Compound & Space group & Case & Functional & Result & observed \\
\hline
rock-salt CaO & Fm-3m & - & r2SCAN meta-GGA & bulk modulus K 117 GPa & bulk modulus 111 GPa (300 K) \\
NaCl-type MgSe & - & - & r2SCAN, on the structure from r2SCANh & optical relative permittivity at the r²SCAN level 5.76 & electronic permittivity 5.9 (rock salt) \\
lanarkite-type Pb$_2$O(SeO$_4$) & - & - & r2SCAN meta-GGA & ΔE$_f$ -1.1 eV per atom & - \\
Nb3As & Pm-3n & no spin & r2SCAN meta-GGA & ΔE$_f$ -0.4 eV per atom & - \\
RbMgBr$_3$ & #127 & - & r2SCAN meta-GGA & atomic volume 30 A^3/atom & - \\
KLaRu2O6 & Imm2 & transition: Curie & r2SCAN linear response, mean field & mean-field Curie temperature from linear-response theory 728 K & - \\
PrSiB$_3$ & #119 & spin-unpolarized & DFT (PBE) & ΔE$_f$ -0.5 eV per atom & - \\
ZrNi3Be2 & P6/mmm & - & r2SCAN meta-GGA & theoretical density 6.93 g cm⁻³; formation energy with respect to competing phases 10 meV per atom; cohesive energy E$_c$ 4.99 eV per atom; DOS(E$_F$) 0.46 per eV per atom & - \\
CrIBr$_2$ & #2 & - & r2SCAN+rVV10 & ΔE$_f$ -0.9 eV per atom & CrIBr2 (phase not stated): formation enthalpy -79 kcal/mol (298 K) \\
Sr$_2$Cu$_2$CoO$_2$S$_2$ & #139 & - & r2SCAN meta-GGA & ΔE$_f$ -1.6 eV per atom & - \\
Na$_7$Cu$_2$F$_{11}$ & #2 & - & r2SCAN meta-GGA & largest site-resolved magnetic moment 0.75 μ_B; volume magnetization μ$_{0M}$ 0.00 T; energetic preference for ferromagnetism over the lowest-lying alternative ordering -4 meV per magnetic atom & - \\
BaBiO$_2$I & #12 & - & r2SCAN+rVV10 & ΔE$_f$ -2.0 eV per atom & - \\
Ti$_4$Mn$_3$Cu & #229 & - & r2SCAN meta-GGA & net magnetization 0.2 μB/atom & - \\
BaYFeO$_4$ & #62 & - & r2SCAN+U & ΔE$_f$ -3.0 eV per atom & - \\
KPbIO6 & P312 & - & HSE06 hybrid DFT & theoretical minimum vertical gap between the valence and conduction bands 3.17 eV & - \\
sanguite (KCuCl$_3$) & #14 & - & r2SCAN+rVV10 & theoretical density 3.00 g cm⁻³; formation energy with respect to competing phases -19 meV per atom; cohesive energy E$_c$ 3.22 eV per atom & density 2.86 g/cm³ (monoclinic) \\
MnTeO$_5$ & #2 & - & r2SCAN+U & ΔE$_f$ -1.3 eV per atom & - \\
CuMgScS$_3$ & #160 & - & HSE06 hybrid DFT & net magnetization 0.0 μB/atom & - \\
thortveitite-type Ca$_2$As$_2$O$_7$ & - & - & r2SCAN+rVV10 & bulk modulus K 91 GPa & - \\
Zr$_3$TiOs$_3$Si$_2$ & #189 & - & r2SCAN meta-GGA & net magnetization 0.0 μB/atom & - \\
β-BaZn$_2$P$_2$ & - & - & LAK & theoretical density 4.95 g cm⁻³; formation energy with respect to competing phases 18 meV per atom & - \\
NaMnVO$_4$ & #9 & - & PBE+U & atomic volume 13 A^3/atom & NaMnVO4 (Pnma): volume 12.49 Å³/atom (293 K, diffraction) \\
Na$_2$LiBe$_3$As$_3$ & #156 & - & r2SCAN+rVV10 & shear modulus 36 GPa; E 86 GPa & - \\
CsCd$_2$Zn$_2$Sb$_3$ & #194 & - & r2SCAN+rVV10 & bulk modulus K 35 GPa & - \\
Mn$_{11}$ZrSi$_{16}$O$_{48}$ & #21 & - & r2SCAN+U+rVV10 & ΔE$_f$ -2.7 eV per atom & - \\
TlAuSe & #51 & - & DFT (PBEsol) & atomic volume 29 A^3/atom & - \\
SrCaP$_2$Se$_6$ & #7 & - & HSEsol & theoretical minimum vertical gap between the valence and conduction bands 3.18 eV; theoretical density 4.36 g cm⁻³; formation energy with respect to competing phases 2 meV per atom & - \\
VCr$_2$B$_2$C & #65 & - & r2SCAN meta-GGA & atomic volume 9 A^3/atom & - \\
TaWS & #129 & - & r2SCAN+rVV10 & ΔE$_f$ -0.5 eV per atom & - \\
ZrO(CN2) & Imm2 & - & rev-vdW-DF2 & atomic volume 16 A^3/atom & - \\
PdRhO$_2$ delafossite & - & - & DFT (PBE) & theoretical band gap 0.0 eV & band gap 0 eV (metallic, no gap) \\
LiLu2NbO6 & R3 & - & HSE06 hybrid DFT & theoretical minimum vertical gap between the valence and conduction bands 5.40 eV; theoretical density 7.35 g cm⁻³; formation energy with respect to competing phases 97 meV per atom & - \\